Compound	Space group	Case	experiment	Method	Remark	Result
α-boron oxide	No. 152	[0001] axis strained uniaxially by +3%	-	r2SCAN	-	electron effective mass 1.55 m_e
GdSc2ZnN	No. 123	-	-	LDA (VWN)	-	density of states within about 0.2 eV of the Fermi energy 0.822 states/eV per atom; spin polarization P close to the Fermi level -21.80 %; largest on-site spin moment 6.976 μ_B
SnGe13Si2	No. 156	-	-	r2SCAN	-	average volume per atom 23.1 Å^3/atom
Pd2NiSn4	R-3m	-	-	SevenNet-l3i5 (machine-learned potential)	-	lowest zone-center optical phonon frequency (negative if imaginary) 53.92 cm⁻¹
CrFe5In2	No. 139	-	-	PBEsol	-	average volume per atom 13.2 Å^3/atom
Pd3Ni3Ag2AuSn6	No. 146	-	-	r2SCAN+rVV10	-	E_f -0.26 eV/atom
Sn7S2Se2Te3	No. 166	(0001) biaxial strain, ε = -2.4%	-	SG4	-	average volume per atom 26.5 Å^3/atom
W3Si2	No. 127	(001) biaxial strain, ε = -1%	-	r2SCAN	-	(001) out-of-plane strain 1.196 %
SrPdAl3	No. 107	-	-	AM05	-	average volume per atom 20.5 Å^3/atom
RuAsSe	No. 4	(001) biaxial strain, ε = +1%	-	r2SCAN-L	-	computed smallest direct gap 1.091 eV
Co2PtNi2Al5	P4mm	P4mm order with 9% unlike pairs	-	PBEsol+DMFT	-	highest long-lived on-site d-electron moment in the paramagnetic (PM) phase 0.217 μ_B; highest instantaneous on-site magnetic moment of the d electrons 1.323 μ_B; quasiparticle mass renormalisation 1.277
6R-tantalum disulfide	No. 160	[1-100] axis strained uniaxially by -2.4%	unstrained TaS2 (Fmm2): volume = 35.06 Å³/atom (diffraction)	rev-vdW-DF2	-	average volume per atom 18.7 Å^3/atom
NbPt2	Fd-3m	-	-	vdW-DF	-	ν_VRH 0.304; longitudinal sound speed in the polycrystalline material 4.742 km s⁻¹; isotropic aggregate V_S 2.515 km s⁻¹; Debye temperature from elastic wave velocities 322.8 K
Pb2Mn2STe3	No. 12	-	-	r2SCAN	not the ground state; doubtful	electron effective mass 0.21 m_e
PbTl2MoWO8	No. 160	-	-	BLYP	-	electron effective mass 1.08 m_e
Nb4W5	P-3m1	-	-	WC	-	density of states within about 0.2 eV of the Fermi energy 0.523 states/eV per atom